Simulation summary

formula  space group  case  functional  remark  result  lab value
ordered In$_{0.5}$Al$_{0.5}$N  No. 156  Ga$_\text{In}$ (site 3 of 3), 1 of 9 replaced  r2SCAN+rVV10  -  calculated largest gap near E$_F$ 0.957 eV; calculated HOMO-LUMO gap 0.957 eV  In0.5Al0.5N (alloy, wurtzite, P63mc): optical gap 2.56 eV (film, sputtered on sapphire, degenerate n-type 10^20-10^21 cm-3, Burstein-Moss shifted)
CsMn$_2$P$_2$  No. 139  Se$_\text{P}$, 1 of 10 replaced  PBE  -  energy of substitution 0.1 eV  -
Ta (tantalum metal)  No. 229  (110) facet, slab thickness = 13.9 Å  MACE-MPA-0 (machine-learned potential)  -  surface energy γ 2.2 J/m2  Ta (bcc, Im-3m): mean surface energy 2.9 J/m² (value for 0 K)
RuRh$_2$Co$_2$  No. 139  -  PBEsol  -  magnetic moment 0.8 μ_B/atom  -
Ag$_6$SiSb  No. 25  -  PBEsol  -  mean density of states in a window of roughly ±0.4 eV centred on E$_F$ 0.253 states/eV per atom  -
NbSiAs  -  (100)-oriented slab, ~10 Å thick, outermost As replaced by N  PBE  -  work function Φ 4.5 eV  -
LiCr$_3$O$_8$  No. 58  -  r2SCAN+rVV10  not the ground state  calculated largest gap near E$_F$ 1.305 eV; calculated HOMO-LUMO gap 1.305 eV  -
cubic germanium monotelluride  -  -  r2SCAN  doubtful: it includes the strain energy of another functional's geometry  heat of formation 0.0 eV atom⁻¹  GeTe (R3m): formation enthalpy -49.5 kJ/mol (powder, 298 K)
InTe (indium(II) telluride)  No. 12  (110) facet, slab thickness = 8.3 Å  PBEsol  -  average nearest-neighbor distance ⟨d$_{NN}$⟩ 2.903 angstrom; separation of the film's two opposite outermost atomic planes 7.519 angstrom; smallest interatomic separation 2.887 angstrom  -
SnSi$_4$C$_3$Ge$_2$  No. 8  -  AM05  -  mean density of states in a window of roughly ±0.4 eV centred on E$_F$ 0.194 states/eV per atom  -
BaSrZrTiO$_6$  No. 25  -  rigid-ion Morse (force field)  doubtful  modulus of rigidity (Hill average) 95.27 GPa; Hill-averaged Young's modulus 241.3 GPa; Γ-point frequency of the computational cell's topmost phonon branch 899.9 cm-1; Poisson's ratio from the Hill-averaged bulk and shear moduli 0.266; longitudinal sound velocity v$_l$ (polycrystalline) 7.267 km/s; aggregate shear-wave velocity V$_S$ 4.101 km/s  -
ordered Ba$_{0.5}$Ca$_{0.5}$F$_2$(11$\bar{2}$0) surface  No. 166  slab thickness = 4.1 Å  PBE0@PBE  -  E$_{vac}$ − E$_{VBM}$ 9.0 eV  -
SiC (carborundum)  No. 8  Sb$_\text{Si}$ (site 3 of 4), 1 of 16 replaced  HSE06@PBE  -  calculated largest gap near E$_F$ 1.280 eV; calculated HOMO-LUMO gap 0.850 eV; net spin magnetisation per cell 1 Bohr magnetons; maximum local spin moment 0.097 Bohr magnetons  undoped SiC (4H, P63mc): band gap 3.2 eV (scanning tunnelling spectroscopy)
Bi$_3$SbTe$_6$  No. 8  -  HSE06@PBE  -  calculated direct band gap 0.434 eV  -
Ag (elemental silver)  -  (001)-oriented slab, film thickness ~12 Å  PBE  -  mean density of states in a window of roughly ±0.2 eV centred on E$_F$ 0.252 states/eV per atom  -
GaAl$_2$P$_3$(11$\bar{2}$0) surface  No. 156  slab thickness = 5.8 Å  PBEsol  -  surface energy γ 1.0 J/m2  -
ordered Ge$_{0.5}$Si$_{2.5}$N$_4$  No. 82  Ge$_\text{Si}^{0}$ (site 2 of 2), 28-atom cell, chemical potentials of the pure elements  PET-OMat-S+D3(BJ) (machine-learned potential)  -  formation energy E$_f$ 2.3 eV  -
Ta$_2$W$_2$Mo  No. 107  -  EAM (force field)  -  bulk modulus B 244 GPa  -
HfVS$_4$  No. 12  two-dimensional crystal, 1L nanosheet  r2SCAN  -  magnetic moment 0.2 μ_B/atom  -
Li3SbTe4  P-43m  neutral Li vacancy, 32-atom cell, from the pure elements  PBE  -  formation energy E$_f$ 2.7 eV  -
Ge3C  P3m1  neutral C vacancy, 36-atom cell, Ge-rich  MACE-MPA-0 (machine-learned potential)  -  formation energy E$_f$ 0.2 eV  -
LiInTi$_2$O$_6$  No. 146  v$_\text{In}^{0}$, 40-atom cell, chemical potentials of the pure elements  BLYP  doubtful: it includes the strain energy of another functional's geometry  formation energy E$_f$ 7.4 eV  -
CoAgSi$_4$  No. 166  Co$_\text{Si}^{0}$ (10-fold site), 24-atom cell, chemical potentials of the pure elements  PBEsol  -  formation energy E$_f$ -0.1 eV  -
Zr$_2$TiSi$_3$O$_{12}$  No. 3  -  rigid-ion Morse (force field)  -  bulk modulus B 41 GPa  -